First-principles data

sphalerite-structure AlN:Ga (16.7 at.% of cations), zero external stress, random alloy modelled by one Al40Ga8N48 SQS by DFT (LDA) => lattice parameter a 4.361 Å
Hf0.5Zr0.5O2:La (Pca2₁, 6.25% cation-site substitution, 1.56% of O sites vacant for charge balance), (001)-oriented film at 0% biaxial strain, single Hf15Zr15La2O63 special quasirandom structure by DFT-r2SCAN (remark: not checked against measurements) => lattice parameter a 5.298 Å, cell length b 5.078 Å, unit-cell edge c 5.124 Å
h-BN-like Al0.83Sc0.17N with 8.33% La substitution on the cation sublattice, layers constrained to be planar, zero external stress, random alloy modelled by one Al36Sc8La4N48 SQS by DFT-PBEsol (remark: not checked against measurements) => lattice parameter a 3.460 Å, unit-cell edge c 4.327 Å
h-BN-like AlN with 29.2% Sc substitution on the cation sublattice, layers constrained to be planar, zero external stress, random alloy modelled by one Al34Sc14N48 SQS by r2SCAN+rVV10 => lattice parameter a 3.409 Å, unit-cell edge c 4.269 Å
ZrNiGa [P-62m, #189] by DFT-r2SCAN => lattice parameter a 6.846 Å, unit-cell edge length c 3.447 Å
TiO2 (structure type: anatase), (001) film, -3% epitaxial strain, I41/amd phase, ideal anatase axes, a ≤ b by DFT-PBEsol (remark: not checked against measurements) => lattice parameter a 3.657 Å, unit-cell dimension b 3.657 Å, cell parameter along the c axis 10.039 Å, volume per formula unit 33.56 Å^3
YCo2B2 [I4/mmm, #139] by DFT-PBEsol => lattice parameter a 3.511 Å, unit-cell edge length c 9.2806 Å [measured: a = 3.561, c = 9.358 Å (powder, X-ray diffraction)]
TiO2 in the anatase structure with 1 interstitial Mg accompanying 1 Mg-for-Ti substitution per 16 formula units, lowest-energy configuration found, zero stress, space group Pmm2, ideal anatase axes a ≤ b by DFT-PBEsol (remark: not checked against measurements) => lattice parameter a 3.804 Å, unit-cell dimension b 3.832 Å, cell parameter along the c axis 9.452 Å, volume per formula unit 34.45 Å^3
Hf0.5Zr0.5O2:Sr (Pca2₁, 3.12% cation-site substitution, 1.56% of O sites vacant for charge balance), (111)-oriented film at -2% biaxial strain, single Zr16Hf15SrO63 special quasirandom structure by DFT-r2SCAN (remark: not checked against measurements) => lattice parameter a 5.230 Å, cell length b 5.024 Å, unit-cell edge c 5.070 Å
SrTiO3/BaTiO3 superlattice (perovskite structure, (111) orientation), 2 and 2 cation planes in turn, stress-free, space group Cm, pseudocubic axes a ≤ b ≤ c by DFT-PBEsol (remark: not checked against measurements) => lattice parameter a 3.939 Å, unit-cell dimension b 3.940 Å, cell parameter along the c axis 3.945 Å, volume per formula unit 61.23 Å^3, average bond angle at anions shared by neighboring octahedra 173.8 deg, max. cell-angle deviation from 90° 0.2 deg
polar o-Hf0.5Zr0.5O2 with 6.25% of the cations replaced by Ti, (001)-oriented film at -2% biaxial strain, single Hf15Zr15Ti2O64 special quasirandom structure by r2SCAN+rVV10 (remark: not checked against measurements) => lattice parameter a 5.138 Å, cell length b 4.918 Å, unit-cell edge c 5.114 Å
wurtzite Zn0.67Mg0.33O with Be on 8.33% of the cation sites, stress-free, one quasi-random Zn28Mg16Be4O48 cell by DFT-PBEsol (remark: not checked against measurements) => lattice parameter a 3.201 Å, unit-cell edge c 5.102 Å
wurtzite Al0.83Sc0.17N doped with 4.17% Lu on the cation sites, zero external stress, random alloy modelled by one Al38Sc8Lu2N48 SQS by DFT-r2SCAN (remark: not checked against measurements) => lattice parameter a 3.208 Å, unit-cell edge c 5.036 Å
sodium- and aluminum-codoped wurtzite ZnO, with 8.33% and 8.33% of cation sites occupied, respectively, zero external stress, random alloy modelled by one Zn40Na4Al4O48 SQS by r2SCAN+rVV10 (remark: not checked against measurements) => lattice parameter a 3.238 Å, unit-cell edge c 5.196 Å
(Ca, Si) co-doped layered hexagonal GaN with 16.7% Ca and 16.7% Si on the cation sites, layers held flat, zero external stress, random alloy modelled by one Ga32Ca8Si8N48 SQS by r2SCAN+rVV10 (remark: not checked against measurements) => lattice parameter a 3.388 Å, unit-cell edge c 4.676 Å
LiNi2Si [Fm-3m, #225] by DFT-PBEsol => lattice parameter a 5.477 Å
sphalerite-structure AlN:(Mg,V) with 4.17 at.% Mg and 2.08 at.% V relative to all cations, zero external stress, random alloy modelled by one Al45Mg2VN48 SQS by DFT-PBEsol (remark: not checked against measurements) => lattice parameter a 4.392 Å
oxygen-deficient Al-doped rutile TiO2 (2 Ti-site Al and 1 O vacancy in 16 f.u.), most stable of the arrangements considered, (101) epilayer, 50% of the pseudomorphic strain on RuO2, symmetry P1, ideal rutile lattice directions by r2SCAN+rVV10 (remark: not checked against measurements; the rutile cell can't hold a distortion that may lower it; for one orientation of the dopants) => lattice parameter a 4.582 Å, unit-cell dimension b 4.517 Å, cell parameter along the c axis 2.946 Å, volume per formula unit 30.49 Å^3, max. cell-angle deviation from 90° 1.1 deg
Ge-doped layered hexagonal Al0.67Sc0.33N with charge-compensating cation vacancies (Ge on 18.8%, vacancies on 6.25% of cation sites), layers held flat, zero external stress, random alloy modelled by one Al20Sc16Ge9N48 SQS by DFT (LDA) (remark: not checked against measurements) => lattice parameter a 3.421 Å, unit-cell edge c 4.286 Å
PdTl2 [I4/mcm, #140] by DFT-r2SCAN => lattice parameter a 6.794 Å, unit-cell edge length c 5.860 Å [measured: a = 6.712, c = 5.748 Å (diffraction)]
polar orthorhombic (Pca21) HfO2 with Ca on 3.12% of the cation sites and compensating vacancies on 1.56% of the O sites, (111) film at +3% biaxial strain, one quasi-random Hf31CaO63 cell by DFT-r2SCAN (remark: not checked against measurements) => lattice parameter a 5.328 Å, cell length b 5.098 Å, unit-cell edge c 5.122 Å
wurtzite Al0.83Sc0.17N doped with 16.7% Ga on the cation sites, zero external stress, random alloy modelled by one Al32Sc8Ga8N48 SQS by r2SCAN+rVV10 => lattice parameter a 3.188 Å, unit-cell edge c 5.048 Å
LiPt2 [Fd-3m] by DFT-r2SCAN => lattice parameter a 7.380 Å [measured: a = 7.6 Å (diffraction)]
ZrO2:(Ba,Nb) in the polar Pca2₁ phase, on 3.12% and 6.25% of cation sites respectively, zero external stress, random alloy modelled by one Zr29Nb2BaO64 SQS by DFT-HSE06 (remark: not checked against measurements) => lattice parameter a 5.291 Å, cell length b 5.073 Å, unit-cell edge c 5.104 Å
wurtzite GaN doped with 16.7% Y on the cation sites, (0001)-oriented film at +3% biaxial strain, single Ga40Y8N48 special quasirandom structure by DFT-r2SCAN (remark: not checked against measurements) => lattice parameter a 3.391 Å, unit-cell edge c 5.137 Å
NbS [P-6m2, #187] by RPBE => lattice parameter a 3.3227 Å, unit-cell edge length c 3.3355 Å [measured: a = 3.32, c = 3.23 Å (WC type, S-poor, in equilibrium with Nb, X-ray powder diffraction)]
layered perovskite Sr2TiO4 (Ruddlesden-Popper type) with Ba occupying 1 of the Sr sites in every 4 formula units, SG P4mm, stress = 0, ideal RP axes a ≤ b by r2SCAN+rVV10 (remark: not checked against measurements) => lattice parameter a 3.892 Å, unit-cell dimension b 3.892 Å, cell parameter along the c axis 12.655 Å, volume per formula unit 95.84 Å^3, average bond angle at anions shared by neighboring octahedra 179.2 deg
ZrPdSb [Pnma], axes b < a < c by DFT-r2SCAN => lattice parameter a 6.844 Å, unit cell dimension b 4.333 Å, unit-cell edge length c 7.978 Å [measured: a = 6.814, b = 4.289, c = 7.87 Å (diffraction, on the paper's own axes)]
NbIr [Pmma, #51], a > c > b by DFT-r2SCAN => lattice parameter a 13.752 Å, unit cell dimension b 2.858 Å, unit-cell edge length c 4.845 Å
polar orthorhombic (Pca21) Hf0.5Zr0.5O2 with Gd on 6.25% of the cation sites and F on 3.12% of the anion sites, zero external stress, random alloy modelled by one Hf15Zr15Gd2O62F2 SQS by DFT-HSE06 (remark: not checked against measurements) => lattice parameter a 5.281 Å, cell length b 5.070 Å, unit-cell edge c 5.104 Å
nitrogen-deficient layered hexagonal Al0.75Sc0.25N (no buckling allowed) with Ca at a cation fraction of 6.25% compensated by vacancies at 2.08% of the nitrogen positions, zero external stress, random alloy modelled by one Al33Sc12Ca3N47 SQS by DFT-PBEsol (remark: not checked against measurements) => lattice parameter a 3.447 Å, unit-cell edge c 4.289 Å
Zn/Ta co-doped rocksalt AlN with 4.17% Zn and 2.08% Ta on the cation sites, zero external stress, random alloy modelled by one Al45Zn2TaN48 SQS by r2SCAN+rVV10 (remark: not checked against measurements) => lattice parameter a 4.060 Å